Calculated properties

tantalum silicide (TaSi) (Fm$\bar{3}$m, no. 225); DFT-PBEsol; calculated VBM–CBM gap: 0.00 eV
cubic PbHfO$_3$ (Pm$\bar{3}$m, no. 221); SCAN; calculated VBM–CBM gap: 2.80 eV [experiment: PbHfO3 (perovskite, Pbam): band gap = 3.4 eV (optical measurement)]
BiTaO4 (Cmmm), started as Cmmm; PBEsol0; calculated VBM–CBM gap: 3.50 eV [experiment: BiTaO4 (P-1): band gap = 3.06 eV (powder, UV-vis diffuse reflectance)]
fluorite-type PtSn2 (Fm-3m), -0.8% biaxial strain in the (001) plane; DFT-r2SCAN; calculated VBM–CBM gap: 0.00 eV
ordered Ga$_{0.5}$Al$_{0.5}$Sb (R3m, no. 160), at 0.5 GPa; GW (G₀W₀@PBE); calculated VBM–CBM gap: 0.73 eV
ordered GeHf$_{0.5}$Zr$_{0.5}$O$_3$ (I4mm, no. 107), at 6 GPa; DFT-PBEsol; calculated VBM–CBM gap: 1.33 eV
lanthanum nickel germanide (LaNi$_2$Ge$_2$) (I4/mmm, no. 139), at 8 GPa; revPBE; calculated VBM–CBM gap: 0.00 eV [experiment: LaNi2Ge2 (I4/mmm) at ambient pressure: band gap = 0 eV (a metal, no gap)]
cobalt nickel tin sulfide (Co$_3$Ni$_3$Sn$_4$S$_4$) (Cm, no. 8), +1.6% biaxial strain in the (001) plane; DFT (LDA); calculated VBM–CBM gap: 0.00 eV
NaSn2 (Fd-3m); PW91; calculated VBM–CBM gap: 0.00 eV
Ga3TeSe2 (Cm), -3.6% biaxial strain in the (001) plane, other dimensions held; PBE+D3(BJ); calculated VBM–CBM gap: 0.44 eV
Sn$_3$S$_4$Se$_2$, 2D sheet, +1.5% biaxial strain in its plane; DFT-PBE; calculated VBM–CBM gap: 1.14 eV
gallium aluminum arsenide (Ga$_2$AlAs$_3$) (P3m1, no. 156), +2.4% biaxial strain in the (0001) plane, other dimensions held; PW91; calculated VBM–CBM gap: 0.41 eV